trigonal Co2 Ge2 Ti1 Zn1 in P$\bar{3}$m1 was studied in r2SCAN meta-GGA, where its resistivity ρ at 300 K equals 34.2 μΩ-cm. tetragonal In1 P1 Pt5 in P4/mmm (at the lattice parameters of Pt$_{5}$AlP) was studied in DFT (PBEsol), where its resistivity ρ at 300 K equals 13.2 μΩ-cm. Within r²SCAN+D3(BJ), skippenite (Bi2Se2Te) in R-3m (-1.5% biaxial strain in the (0001) plane) is found to have a volume of 30.4 A^3/atom. When unstrained Bi2Se2Te (R-3m) is measured, the volume is 29.43 Å³/atom (diffraction). Within r2SCAN meta-GGA, trigonal In4 N1 Sb3 in P3m1 is found to have an E$_{form}$ of 0.09 eV per atom. monoclinic Al1 La1 Ni3 Zn1 in P2/m was studied in r²SCAN+SOC, where its DOS near E$_{F}$ (about ±0.2 eV) equals 0.706 states/eV per atom. Within HSE06+BSE, monoclinic Mg1 S6 Sr5 in C2/m (+1.2% uniaxial strain parallel to [010]) is found to have a refractive index n at 589 nm with electron-hole interaction of 2.372. Sr2LaFeO6 in Fm-3m (on the lattice of Ba2LaFeO6) was studied in MACE-MPA-0 (machine-learned potential) (remark: without LO-TO splitting), where its highest phonon wavenumber at q = 0 (without LO–TO splitting) equals 559 cm⁻¹. orthorhombic S1 Se2 Sr3 in Immm was studied in DFT (PBEsol), where its bulk modulus K equals 48 GPa. Within r2SCAN meta-GGA, tetragonal Ge1 Si3 W2 in P4mm is found to have a volume of 13.8 A^3/atom. Within HSEsol, alpha-magnesium dihydride in P4$_{2}$/mnm (P = 4.5 GPa) is found to have a calculated band-gap energy of 4.70 eV. hexagonal Cs1 Nb1 S2 in P$\bar{6}$m2 was studied in DFT-LDA, where its volume equals 21.1 A^3/atom. monoclinic Bi1 K2 S3 Se1 Y1 in Pm was studied in r2SCAN meta-GGA (remark: doubtful), where its harmonic mean of the directional hole effective masses equals 0.657 m_e. L12 TiPt$_{3}$ in Pm$\bar{3}$m (at the lattice parameters of HfPt$_{3}$) was studied in DFT-LDA, where its lowest zone-centre optic mode frequency (negative when imaginary) equals 86.04 cm⁻¹. orthorhombic GaO (gallium(II) oxide) in Immm ((001)-plane biaxial strain: +4.5%) was studied in DFT (PBEsol), where its volume equals 14.3 A^3/atom. Within r2SCAN meta-GGA, tetragonal Ag5 Sb1 Zr1 in P4/mmm is found to have a resistivity ρ at 300 K of 46.9 μΩ-cm. monoclinic Mg3 O12 Si4 Zn1 in C2 was studied in r²SCAN+D3(BJ)-ATM, where its average high-frequency dielectric constant equals 2.362 and its isotropically averaged refractive index n(λ → ∞) equals 1.537.